Computed values

HSE run on C3H5LiO4 [P21/c] finished: computed smallest direct gap = 6.89 eV, computed band-gap energy (incl. SOC) = 6.85 eV
HSE run on orthorhombic RaCdF₄ [No. 36] finished: computed smallest direct gap = 6.13 eV, computed band-gap energy (incl. SOC) = 5.82 eV, computed minimum direct band gap with spin-orbit coupling = 6.12 eV
HSE run on C14H11N3O2 [P-1] finished: computed smallest direct gap = 2.96 eV, computed band-gap energy (incl. SOC) = 2.94 eV
HSE run on triclinic C₇H₁₂NO₅P [No. 2] finished: computed smallest direct gap = 5.00 eV, computed band-gap energy (incl. SOC) = 4.95 eV
HSE run on La3SbO7 [Cmcm] finished: computed smallest direct gap = 4.77 eV, computed band-gap energy (incl. SOC) = 4.53 eV, computed minimum direct band gap with spin-orbit coupling = 4.77 eV
HSE run on tetragonal SmZnAsO [No. 129] (remark: 4f levels left out) finished: computed smallest direct gap = 1.77 eV [experiment: band gap 1.9 eV (optical)]
HSE run on NiTiWO6 [P-31c] finished: computed smallest direct gap = 3.97 eV, computed band-gap energy (incl. SOC) = 3.83 eV
HSE run on orthorhombic ZrGeTe₃Se [No. 36] finished: computed smallest direct gap = 0.99 eV, computed band-gap energy (incl. SOC) = 0.82 eV, computed minimum direct band gap with spin-orbit coupling = 0.90 eV